First-principles data

| Crystal | Symmetry | System | expt. | Functional | Remark | Result |
|---|---|---|---|---|---|---|
| Pt2CuAl | No. 47 | - | - | HISS | - | density of states N(E) averaged over approximately EF ± 0.2 eV 0.168 states/eV per atom; energy difference ΔE with respect to the I4/mmm phase 24.68 meV per atom |
| Hg2Zn2Se3Te | No. 8 | (001)-plane biaxial strain: +2.4%, cell clamped out of plane | - | PET-MAD-S 1.6 (machine-learned potential) | - | strain energy 10.43 meV per atom; average in-plane normal stress (+ tensile, − compressive) 2.428 GPa |
| W8AlC3 | P422 | - | - | MS2 | doubtful: it includes the strain energy of another functional's geometry | energy relative to the composition-weighted average of W2Al and W2C in their I4/mcm forms 71.64 meV per atom |
| Mo2N | R-3m | - | Mo2N (I41/amd): volume 11.76 Å³/atom (diffraction) | HISS | - | volume 12 Å3/atom |
| BaAg3Sn | No. 42 | - | - | r2SCAN | - | lattice parameter a 7.088 Å; cell parameter along the b axis 7.114 Å; lattice constant c 10.37 Å; crystallographic density Dx 7.366 g/cm³; mean nearest-neighbour distance 2.921 Å; mean nearest-neighbour (NN) distance of tin for a coordination number of 5 2.758 Å |
| LaHf2Al4 | I4/mmm | - | - | HISS+SOC | - | calculated electronic band gap 0.0 eV |
| InGaN2 | No. 31 | - | - | PET-MAD-S 1.6 (machine-learned potential) | - | mean phonon thermal conductivity κph at a temperature of 300 K 61.82 W m⁻¹ K⁻¹; isotopically pure lattice thermal conductivity κ_pure at room temperature, averaged over x, y and z 65.20 W m⁻¹ K⁻¹ |
| D03 Fe3Ga | - | at 2 GPa | Fe3Ga (Fm-3m) at ambient pressure: ordered moment 1.7 μB (for Fe) | PBEsol | - | density of states N(E) averaged over approximately EF ± 0.2 eV 0.827 states/eV per atom; mean magnitude of the group velocity on the Fermi surface 2.560 10⁵ m/s; spin polarisation near the Fermi level -37.78 %; largest atomic spin magnetic moment 2.372 μB |